When BiO$_{6}$SbSr (space group #149) is calculated with r2SCAN+rVV10, the volume is 15.1 Å³ per atom.
We ran PET-OMat-S (machine-learned potential) on Ge$_{3}$N$_{4}$ (space group #220) and found that its volume is 11.6 Å³ per atom.
When CNb (Fm-3m) is measured, the volume is 11.16 Å³/atom (diffraction). We ran DFT (r2SCAN) on CNb (space group #194) and found that its volume is 11.2 Å³ per atom.
We ran SevenNet-l3i5+D3(BJ) (machine-learned potential) on GaAlN2 (space group Cm) and found that its volume is 10.9 Å³ per atom.
Experiment gives LiI (Fm-3m) a volume of 27.00 Å³/atom (diffraction). When LiI (space group Fm-3m) is calculated with DFT-PBEsol, the volume is 25.9 Å³ per atom.
We ran DFT (r2SCAN) on hexagonal antiperovskite Ba$_{3}$BiN and found that its volume is 34.4 Å³ per atom.
We ran PET-OMAD-S (machine-learned potential) on ordered Ga$_{0.5}$Al$_{0.5}$Sb$_{0.5}$As$_{0.5}$ (space group #24) and found that its volume is 25.6 Å³ per atom.
When InGa3As3Sb (space group Cm) is calculated with DFT-PBEsol, the volume is 25.4 Å³ per atom.
When O$_{6}$SnSr$_{2}$Ti (space group #225) is calculated with PW91, the volume is 13.0 Å³ per atom.
We ran DFT (LDA) on ordered Al$_{0.5}$Ga$_{0.5}$As (space group #156) and found that its volume is 22.3 Å³ per atom.
We ran DFT-PBEsol on ordered Co$_{2}$Si$_{0.5}$Ge$_{0.5}$ (space group #26) and found that its volume is 10.7 Å³ per atom.
Experiment gives NaS2Y (R-3m) a volume of 22.49 Å³/atom (302 K, diffraction). We ran PET-OMAD-S (machine-learned potential) on NaS$_{2}$Y (space group #166) and found that its volume is 22.1 Å³ per atom.